Calculated properties

DFT-HSE06 run on CaNiF6 (R-3), O dopant on a F site (O_F), 1 in 24 finished: computed largest energy gap near the Fermi level = 3.131 eV, computed E_gap (HOMO-LUMO) = 3.131 eV, total magnetic moment per cell = 1 μ_B, largest local magnetic moment (spin contribution) = 0.933 μ_B
LMBJ run on MgZn2S2Se (P3m1), Te substituting for S (site 4 of 4), 1 in 16 finished: computed largest energy gap near the Fermi level = 3.111 eV, computed E_gap (HOMO-LUMO) = 3.111 eV
r²SCAN+D3(BJ)-ATM run on NaAuS2O8 (P21/c), neutral O vacancy (site 2 of 4), 48-atom cell finished: computed largest energy gap near the Fermi level = 2.935 eV, computed E_gap (HOMO-LUMO) = 2.077 eV
DFT-HSE06 run on InAl5As2Sb4 (P3m1) finished: computed largest energy gap near the Fermi level = 0.575 eV, computed E_gap (HOMO-LUMO) = 0.575 eV
DFT-HSE06 run on wurtzite SiC, W dopant on a Si site (W_Si), 1 in 36 (remark: doubtful) finished: computed largest energy gap near the Fermi level = 1.404 eV; vs experiment: undoped SiC (2H, P63mc): band gap 3.3 eV (298 K, indirect, approximate)
DFT-HSE06 run on CaCuAs (P31m), neutral missing Ca atom (v_Ca), 27-atom cell finished: computed largest energy gap near the Fermi level = 0.222 eV, computed E_gap (HOMO-LUMO) = 0.000 eV
ωB97X run on KH2N (P2_12_12), neutral missing H atom (v_H), 32-atom cell finished: computed largest energy gap near the Fermi level = 7.820 eV, computed E_gap (HOMO-LUMO) = 7.820 eV, total magnetic moment per cell = 1 μ_B, largest local magnetic moment (spin contribution) = 0.620 μ_B
DFT (LDA) run on Cd4HgTe5 (Cm), neutral missing Te atom (v_Te) (site 4 of 5), 30-atom cell finished: computed largest energy gap near the Fermi level = 0.731 eV, computed E_gap (HOMO-LUMO) = 0.731 eV; vs experiment: undoped Cd4HgTe5 (alloy, F-43m): band gap 1.05 eV (300 K, optical transmission)
DFT-PBEsol run on Pb3Sn3Se2Te4 (Cm) finished: computed largest energy gap near the Fermi level = 0.255 eV, computed E_gap (HOMO-LUMO) = 0.255 eV
DFT-HSE06 run on BaP10 (Cmc21) finished: computed largest energy gap near the Fermi level = 1.966 eV, computed E_gap (HOMO-LUMO) = 1.966 eV
DFT-HSE06 run on Y2Sc4O9 (Cm), neutral O self-interstitial (O_i), 30-atom cell finished: computed largest energy gap near the Fermi level = 5.070 eV, computed E_gap (HOMO-LUMO) = 5.070 eV
HISS run on Cu2CoGeS4 (I-42m), Ag substituting for Cu, 1 in 8 (remark: not the ground state) finished: computed largest energy gap near the Fermi level = 2.193 eV, computed E_gap (HOMO-LUMO) = 2.193 eV, total magnetic moment per cell = 12 μ_B, largest local magnetic moment (spin contribution) = 2.631 μ_B
DFT-PBEsol run on SrTa4O11 (P6322), Pb substituting for Ta (site 2 of 2), 1 in 8 (remark: doubtful: the moment doesn't fit the electron count, so bands are partly filled on this k-mesh) finished: computed largest energy gap near the Fermi level = 2.110 eV, computed E_gap (HOMO-LUMO) = 0.000 eV
DFT-HSE06 run on Cs2Li2ThSe4 (C2/m) finished: computed largest energy gap near the Fermi level = 2.777 eV, computed E_gap (HOMO-LUMO) = 2.777 eV
DFT (LDA) run on ZnAl4O7 (C2/c), neutral H interstitial (H_i), 48-atom cell finished: computed largest energy gap near the Fermi level = 3.796 eV, computed E_gap (HOMO-LUMO) = 0.000 eV
AM05 run on Mg2AgAlTe4 (I-42m), Sb dopant on a Te site (Sb_Te), 1 in 20 finished: computed largest energy gap near the Fermi level = 1.284 eV, computed E_gap (HOMO-LUMO) = 0.136 eV
GW (G₀W₀@r²SCAN) run on InGa5Al2N8 (C222), neutral N-on-Ga antisite defect (N_Ga) (site 2 of 3), 32-atom cell finished: computed largest energy gap near the Fermi level = 1.394 eV, computed E_gap (HOMO-LUMO) = 1.394 eV
DFT-HSE06 run on CsRb2IrO4 (I-4m2) (remark: doubtful) finished: computed largest energy gap near the Fermi level = 1.613 eV
r²SCAN+rVV10 run on MgZn7Se2Te6 (P1), neutral Te self-interstitial (Te_i), 32-atom cell finished: computed largest energy gap near the Fermi level = 1.734 eV, computed E_gap (HOMO-LUMO) = 1.734 eV
DFT-HSE06 run on α-Cu3V2O8 (P-1) finished: computed largest energy gap near the Fermi level = 2.916 eV, computed E_gap (HOMO-LUMO) = 2.916 eV, largest local magnetic moment (spin contribution) = 0.761 μ_B; vs experiment: band gap 2.18 eV (powder, diffuse reflectance)
r²SCAN+D3(BJ)-ATM run on α-cristobalite BeF2 (P4_12_12) finished: computed largest energy gap near the Fermi level = 9.365 eV, computed E_gap (HOMO-LUMO) = 9.365 eV
DD-RSH-CAM run on MnF2 (Pbcn) finished: computed largest energy gap near the Fermi level = 8.412 eV, computed E_gap (HOMO-LUMO) = 8.412 eV, largest local magnetic moment (spin contribution) = 4.720 μ_B; vs experiment: MnF2 (rutile, P42/mnm): band gap 9.0 eV, ordered moment 5 μB (for Mn)
DFT-HSE06 run on SrTiSi2O7 (Cmcm), Sn dopant on a Si site (Sn_Si), 1 in 8 finished: computed largest energy gap near the Fermi level = 4.922 eV, computed E_gap (HOMO-LUMO) = 4.922 eV
DFT-HSE06 run on SnSb4Se7 (P-3m1), Br substituting for Se (site 4 of 4), 1 in 28 finished: computed largest energy gap near the Fermi level = 0.210 eV, computed E_gap (HOMO-LUMO) = 0.000 eV